First-principles data

Within r²SCAN, Y3Fe2Ru4 (P-1) is found to have a shear modulus of 37 GPa and a Young's modulus of 103 GPa. Within r²SCAN, Cu₃ScO₆ (P3̄m1, #164) is found to have a density of 5.05 g/cm³, an energy above competing phases of 109 meV/atom and a cohesive energy of 4.60 eV/atom. Within r2SCAN+rVV10, ZrPd₆Bi (P4/mmm, #123) is found to have a density of 11.88 g/cm³, an energy above competing phases of 12 meV/atom, a cohesive energy of 4.94 eV/atom and a states at Fermi level of 0.40 per eV per atom. Within r²SCAN, Cs₂MnS₂ (Ibam, #72) is found to have a formation energy of -1.35 eV per atom. A nitrogen dopant on an oxygen site (N_O) in Ag₆GeO₄(SO₄) (I4₁/amd, #141) was studied in the study of a defect (r2SCAN, against HSE06's band edges), where its defect's formation energy in mid-gap, under the growth that favours it equals 3.93 eV and its defect's formation energy in mid-gap on its cheapest site, under the growth that favours it equals 3.93 eV. Within HSE, Tl₂TiTeO₆ (R3, #146) is found to have a computed least direct gap of 2.08 eV. The (100) surface of Li10Zn4O9 (P42/nmc) was studied in r²SCAN, where its surface energy equals 1.00 J/m². La₄IrO₇ (C2/m, #12) was studied in r²SCAN, where its elongation of the equilibrium shape equals 1.16, its flatness of the equilibrium shape equals 1.086, its share of the equilibrium shape on its main form of face equals 35 %, its mean surface energy of the equilibrium shape equals 0.85 J/m², its formation energy of a 5 nm particle equals -3.031 eV per atom and its sphericity of the equilibrium shape equals 0.87. Within HSE, ZnAsS3 (C2/m) is found to have a computed band gap of 2.62 eV. Within r²SCAN, the phosphorus interstitial (Pᵢ) in orthorhombic Ni₄B₃ is found to have a change of the cell's net moment with one P atom added of 0.00 μB. Within r²SCAN, Fe₂TiO₅ (P1̄, #2) is found to have a volume of 11.4 Å³ per atom. In the lab, Fe2TiO5 (C2/c) shows a volume of 10.43 Å³/atom (diffraction). Within r2SCAN+rVV10, Hg₄Te₃Se (I4̄2m, #121) is found to have a formation energy of -0.17 eV per atom. Within the study of adsorption in HSE06+D4 (starting from r2SCAN+rVV10's structures), CuPt(CN)₄(001) surface (Cmcm, #63) is found to have an adsorption energy of CO by HSE06+D4 of -0.13 eV. BeZnGe₂As₄(116) surface (I4̄, #82) was studied in r²SCAN, where its surface energy equals 0.87 J/m². Within r²SCAN, Hf₄CN₂ (C2/c, #15) is found to have a density of 13.20 g/cm³, an energy above competing phases of 22 meV/atom, a cohesive energy of 7.61 eV/atom and a states at Fermi level of 0.38 per eV per atom. Within r2SCANh, LiCr(CO₃)₂ (R3̄, #148) (remark: the magnetic order is undecided) is found to have a net magnetic moment of 0.30 μB per atom.